DFT results

HSE gives trimagnesium dinitride [P6_3/mmc] a calculated electronic band gap of 2.51 eV. When Mg3N2 (Ia-3) is measured, the band gap is 2.8 eV. HSE predicts that NbCa4Li3Si4 [P-43m] has a calculated electronic band gap of 0.53 eV. HSE predicts that CuMgSb [I-4c2] has a calculated electronic band gap of 0.33 eV. DD-RSH-CAM with spin-orbit coupling predicts that Zr3Ba4O10 [I4/mmm] has a calculated electronic band gap of 5.90 eV. r²SCAN predicts that ScAl4 [Cmmm] has a calculated electronic band gap of 0.00 eV. HSE predicts that lithium metatitanate [Immm] has a calculated electronic band gap of 3.74 eV. r²SCANh gives NaPbMgInSe4 [Imma] a calculated electronic band gap of 0.45 eV. r²SCAN gives Cs4Hg3Zn3Ge2Se12 [C2/c] a calculated electronic band gap of 1.35 eV. HSE predicts that α-silver aluminium oxide has a calculated electronic band gap of 2.80 eV. When AgAlO2 (R-3m) is measured, the band gap is 3.2 eV (3-layer polytype, powder, diffuse reflectance). r²SCAN gives CdMgS2 [I-42d] a calculated electronic band gap of 2.71 eV. r²SCAN gives BiSn6Ir5 [I4mm] a calculated electronic band gap of 0.00 eV. HSE gives MgNaGeTe3 [P-31m] a calculated electronic band gap of 2.00 eV. HSE predicts that YAlB2O6 [R-3] has a calculated electronic band gap of 7.39 eV. HSE predicts that SnZnAsP [I2_12_12_1] has a calculated electronic band gap of 1.14 eV. r²SCAN+rVV10 predicts that (OF3)(PF6) [R3] has a calculated electronic band gap of 1.35 eV. PBE0 gives Ba3Si6O7C2N8 [P1] a calculated electronic band gap of 6.35 eV. HSE gives RaNiO3 [R-3m] a calculated electronic band gap of 1.59 eV. an optimally tuned hybrid with spin-orbit coupling gives iridium diphosphide [Fdd2] a calculated electronic band gap of 0.95 eV. In experiments on IrP2 (arsenopyrite, P21/c), the optical gap is 1.0 eV (powder, 295 K, approximate, diffuse reflectance). PBE0 predicts that BaSr7Ga4Nb4O24 [P-43m] has a calculated electronic band gap of 5.71 eV. r²SCAN predicts that Al2Mg2B6O [R-3m] has a calculated electronic band gap of 0.00 eV. r²SCAN+rVV10 gives SnLaS [P4/nmm] a calculated electronic band gap of 0.00 eV. HSE gives HgSbO3 [P4_12_12] a calculated electronic band gap of 2.60 eV. r²SCAN gives omeiite (OsAs2) [Pnnm] a calculated electronic band gap of 0.80 eV. In the lab, OsAs2 (Pnnm) shows an optical gap of 0.9 eV (298 K, diffuse reflectance). GGA-PBEsol gives BiY4Te3 [Pm-3m] a calculated electronic band gap of 0.00 eV. r²SCAN gives Mo2Ta2O11 [C2/m] a calculated electronic band gap of 1.58 eV. r²SCAN predicts that X2-scandium monosilicate has a calculated electronic band gap of 5.08 eV. r²SCAN predicts that elpasolite CrKCs2F6 has a calculated electronic band gap of 3.68 eV. GW (G0W0 from r²SCAN) predicts that tetragonal inverse spinel magnesium orthostannate has a calculated electronic band gap of 5.79 eV. HSE predicts that Pd3P2Se6S2 [P-3m1] has a calculated electronic band gap of 2.13 eV. HSE gives Rb7Na3Er4IO3F21 [R3] (remark: 4f levels left out) a calculated electronic band gap of 6.38 eV. r²SCAN gives Al2Cr3Ge4 [Pmmn] a calculated electronic band gap of 0.00 eV. HSE predicts that CuGe3SbSe5 [P3m1] has a calculated electronic band gap of 0.53 eV.